DFT results

Calculations on Cd4Co (I4/m) with r²SCAN (remark: without LO-TO splitting) yield an ω_max(Γ) of 201 1/cm. Calculations on C15 TiCo2 (Fd-3m) (+3.6% shear strain between [001] and [110]) with PET-MAD-S 1.6 (machine-learned potential) (remark: without LO-TO splitting) yield an ω_max(Γ) of 404 1/cm. Calculations on Sr2Nb2O7 (C2/m) with PET-OMAD-S (machine-learned potential) (remark: without LO-TO splitting) yield an ω_max(Γ) of 842 1/cm. In the lab, Sr2Nb2O7 (Cmc21) shows a highest zone-centre phonon of 864.9 cm⁻¹ (300 K, Raman scattering). With r²SCAN, we obtain for Sc2TiAl (Fm-3m) (remark: doubtful; without LO-TO splitting) an ω_max(Γ) of 271 1/cm. Calculations on WRu3Cu2 (P4/mmm) with PBEsol (remark: without LO-TO splitting) yield an ω_max(Γ) of 258 1/cm. Calculations on TiIrGe (P-6m2) (ε_[0001] = +1.5%, uniaxial) with PBEsol (remark: without LO-TO splitting) yield an ω_max(Γ) of 266 1/cm. Calculations on Cd4SbAsI2 (I-4) with PET-OMat-S (machine-learned potential) (remark: without LO-TO splitting) yield an ω_max(Γ) of 218 1/cm. With optB88-vdW, we obtain for hexagonal WSi2 (P6222) (+2% biaxial strain in the (10-10) plane) (remark: without LO-TO splitting) an ω_max(Γ) of 385 1/cm. Measurements on WSi2 (I4/mmm) find a highest zone-centre phonon of 450 cm⁻¹ (film, Raman scattering). With PBEsol, we obtain for Sr6Bi3IBr2 (C2/m) (biaxially strained by +4.5% in the (001) plane, cell otherwise fixed) (remark: without LO-TO splitting) an ω_max(Γ) of 120 1/cm. With r²SCAN, we obtain for Hf2ZrGa3Al6 (Fmmm) (at 4 GPa) (remark: without LO-TO splitting) an ω_max(Γ) of 359 1/cm. With BEEF-vdW, we obtain for Sc2InN3 (Immm) (remark: without LO-TO splitting) an ω_max(Γ) of 533 1/cm. Calculations on AgAuAl2O4 (P-6m2) with PET-MAD-S 1.6 (machine-learned potential) (remark: without LO-TO splitting) yield an ω_max(Γ) of 757 1/cm. Calculations on Li2MgTiSe4 (P2/m) with PET-OMAD-S+D3(BJ) (machine-learned potential) (remark: without LO-TO splitting) yield an ω_max(Γ) of 341 1/cm. With rVV10, we obtain for Cu2RuBr6 (R-3) (remark: without LO-TO splitting) an ω_max(Γ) of 217 1/cm. With PBEsol, we obtain for CaSnO3 (R3c) (remark: without LO-TO splitting) an ω_max(Γ) of 697 1/cm. With r²SCAN+D3(BJ), we obtain for 1T-SnSe2 (P-3m1) (ε_[1-100] = +2.25%, uniaxial) (remark: without LO-TO splitting) an ω_max(Γ) of 246 1/cm. With MACE-MPA-0 (machine-learned potential), we obtain for Sr4NiPtCu2P4 (Imm2) (biaxial ε∥ = +2%, (001) plane) (remark: without LO-TO splitting) an ω_max(Γ) of 282 1/cm. With r²SCAN, we obtain for ZnSnSb2 (I-42d) (-3% uniaxial strain along [110], other dimensions held) (remark: without LO-TO splitting) an ω_max(Γ) of 212 1/cm. With r²SCAN, we obtain for Ca4Nb2Se9 (P63/m) (remark: without LO-TO splitting) an ω_max(Γ) of 282 1/cm. With MACE-MPA-0 (machine-learned potential), we obtain for NbPt6Sn (P4/mmm) (remark: without LO-TO splitting) an ω_max(Γ) of 199 1/cm. With HSE06, we obtain for NbSi4C5 (I-4) (remark: without LO-TO splitting) an ω_max(Γ) of 804 1/cm. Calculations on ZnS (R3m) (fixed ZnSe cell) with PBEsol (remark: without LO-TO splitting) yield an ω_max(Γ) of 282 1/cm. In the lab, unstrained ZnS (F-43m) shows a highest zone-centre phonon of 277.5 cm⁻¹ (16 K, Raman scattering). With MACE-MPA-0 (machine-learned potential), we obtain for ordered HgGe0.5Si0.5Sb2 (I-4) (remark: without LO-TO splitting) an ω_max(Γ) of 268 1/cm. With PBEsol, we obtain for Ge3Sn6C (R3m) (at 6 GPa) (remark: without LO-TO splitting) an ω_max(Γ) of 551 1/cm. With r²SCAN, we obtain for SrRhGa (P4/nmm) (+0.75% biaxial strain in the (001) plane) (remark: without LO-TO splitting) an ω_max(Γ) of 223 1/cm. With r²SCAN, we obtain for K3Au3P2 (R-3m) (remark: without LO-TO splitting) an ω_max(Γ) of 341 1/cm. With PBEsol, we obtain for K2CuIrH6 (P-3m1) (remark: without LO-TO splitting) an ω_max(Γ) of 1955 1/cm. With PBEsol, we obtain for AgHg2BS4 (I-4) (remark: without LO-TO splitting) an ω_max(Γ) of 611 1/cm. Calculations on Ti3Mn2Fe (P4/mmm) (-3% biaxial strain in the (001) plane) with PET-OMat-S (machine-learned potential) (remark: without LO-TO splitting) yield an ω_max(Γ) of 322 1/cm. With SevenNet-0 (machine-learned potential), we obtain for Cu6Zn2N (P4/mmm) (remark: without LO-TO splitting) an ω_max(Γ) of 531 1/cm. Calculations on ZrSn2S4Se2 (P3m1) (at 1 GPa) with rVV10 (remark: without LO-TO splitting) yield an ω_max(Γ) of 326 1/cm. With r²SCAN+D3(BJ)-ATM, we obtain for Sr2ZrSnO6 (C2/m) (remark: without LO-TO splitting) an ω_max(Γ) of 794 1/cm.